Calculated properties

r2SCAN+rVV10 predicts that TaMoCo5Rh in P4/mmm, #123 (remark: doubtful: a missing or small moment may come from starting with too little spin, or none) has a density of states within about 0.2 eV of the Fermi level of 0.800 states/eV per atom. rev-vdW-DF2 predicts that InSiTe3 in P-31m, #162 has a median energy of the optical transitions of 2.694 eV. PET-OMAD-S (machine-learned potential) gives Ir7Hg in Fm-3m (on the lattice of Ir7In) a longitudinal speed of sound in a polycrystal of 4.945 km/s, a transverse speed of sound in a polycrystal of 2.832 km/s and an elastic Debye temperature of 383.3 K. PBEsol gives Cu2TiSe2Te in Imm2, #44 (+1.5% biaxial strain parallel to (001)) a volume of 22.9 Å³ per atom. LDA predicts that titanium monosulfide in P-6m2, #187 (P = 16 GPa) has a volume of 12.9 Å³ per atom. As measured, TiS (R-3m) at ambient pressure has a volume of 14.86 Å³/atom (diffraction). N12 predicts that SrTiIrAl in F-43m, #216 (remark: without LO-TO splitting) has a top optical phonon of 285 cm⁻¹. r2SCAN predicts that Ga5AlN3As3 in P3m1, #156 (+2.4% biaxial strain parallel to (0001)) has a volume of 17.1 Å³ per atom. PBEsol+DMFT predicts that B2 RhIn (+1% strain applied along the [111] axis) has a largest lasting moment of a d shell in the paramagnet of 0.094 μB, a largest instantaneous moment of a d shell of 1.144 μB and a mass enhancement of the quasiparticles of 1.147. PBEsol predicts that LiNbIrAl in F-43m, #216 has a lowest optical phonon at the zone centre (negative if imaginary) of 197.4 cm⁻¹. PBEsol+D3(BJ) gives dibarium trisilicate in P21, #4 (-1.5% biaxial strain parallel to (001)) (remark: doubtful: the cell isn't fully relaxed) a mean electron mass of 0.44 electron masses. PBEsol predicts that Ca2Ir3As4 in P4mm (remark: doubtful) has a density of states within about 0.2 eV of the Fermi level of 0.407 states/eV per atom. PBEsol gives wurtzite zinc sulphide a computed smallest direct gap of 2.155 eV. Measurements on it find a band gap of 3.91 eV (2H, 2 K, gap at Gamma). PBEsol predicts that FeCo3Pd in P21/m, #11 has a lowest optical phonon at the zone centre (negative if imaginary) of 127.7 cm⁻¹. PBEsol gives anatase titanium dioxide (under +2.25% shear between [001] and [100]) a mean electron mass of 0.57 electron masses. Experimentally, unstrained TiO2 (anatase, I41/amd) has an electron mass of 1 m_e (smallest effective mass, slightly oxygen-deficient). r2SCAN gives BaZrN2 in R-3m (+1.6% biaxial strain in the (10-10) plane, other dimensions held) an energy relative to the unstrained cell of 8.927 meV/atom and a mean in-plane stress, positive in tension of 5.671 GPa. PET-MAD-S 1.6 (machine-learned potential) gives InSc4N5 in I4/m a volume of 11.6 Å³ per atom. HSE06 predicts that SmMn2Sn2 in I4/mmm, #139 (remark: not the ground state) has a density of states within about 0.2 eV of the Fermi level of 0.337 states/eV per atom, a spin polarisation near the Fermi level of 29.57 % and a largest spin moment on one atom of 5.856 μB. HSE06 gives FeMn5 in P4/mmm, #123 (remark: doubtful: the cells may be in different spin or electronic states, so their differences needn't come from the stated change) a net moment of 2.54 μB per atom. SevenNet-l3i5 (machine-learned potential) gives Tl4SiC4 in P63mc an energy of formation of 1.35 eV per atom. LDA gives PbFe4As10O22 in P-1, #2 (-1% biaxial strain parallel to (001)) (remark: not the ground state) a largest spin moment on one atom of 4.135 μB. r2SCAN+rVV10 predicts that Hf3TiS6Se2 in C2/m, #12 has a density of 5.804 g/cm³, a mean distance to the nearest neighbour of 2.516 Å, a lattice constant a of 24.50 Å, a lattice constant b of 3.610 Å, a lattice constant c of 6.244 Å and a β of the conventional cell of 104.6 °. rVV10 predicts that C7H7BrO4 in P-1, #2 has a lowest optical phonon at the zone centre (negative if imaginary) of 33.80 cm⁻¹. r2SCAN predicts that ZrRuCoGe in F-43m has a volume of 14.7 Å³ per atom. PBEsol predicts that V5S8 in C2/m (+1.5% biaxial strain in the (100) plane) has a net moment of 0.12 μB per atom.